Q: What does optB88-vdW give for Mo1 Re1 S3 Se1 (space group P3m1, no. 156) (under biaxial strain of -1.5% in the (0001) plane, other dimensions fixed)?
A: The density of electronic states g(E) within roughly 0.2 eV on either side of the Fermi level is 0.348 states/eV per atom.

Task: estimate the DFT (PBE) result for rock-salt ScAs (space group Fm-3m, no. 225) (-2% equibiaxial strain in (001)).
Answer: volume 20.0 Å³ per atom
As measured, unstrained ScAs (Fm-3m) has a volume of 20.39 Å³/atom (diffraction).

Task: estimate the vdW-DF-C09 result for CdCl2-type CoCl2 (uniaxial strain ε = -0.8% along [11-20]).
Answer: lowest optical phonon frequency at Γ (imaginary shown as negative) 166.1 cm⁻¹

Q: What does DFT (PBE) give for a 2D sheet of ordered Sb2Se0.5Te2.5 (in-plane strain: +0.5%, biaxial)?
A: The lowest optical phonon frequency at Γ (imaginary shown as negative) is 35.56 cm⁻¹.

Q: What does PBE+D3(BJ)-ATM give for C1 F1 K1 O3 Sr1 (space group P-6m2, no. 187)?
A: The εs is 11.2.

Q: What does PET-MAD-S 1.6 (machine-learned potential) give for Pt1 Si1 Ti1 (space group Pnma, no. 62) (-1.5% equibiaxial strain in (001))?
A: The volume is 14.5 Å³ per atom.

Q: What does AM05 give for Fe13 Ni3 (space group P4/mmm, no. 123)?
A: The density of electronic states g(E) within roughly 0.4 eV on either side of the Fermi level is 1.059 states/eV per atom, the spin polarization around the Fermi energy is -26.93 % and the maximum atom-resolved spin moment is 2.490 μB.

Q: What does DFT (PBEsol) give for Nb1 O10 Ta1 V2 (space group P4, no. 75) (uniaxial strain ε = +2.4% along [001])?
A: The volume is 13.4 Å³ per atom.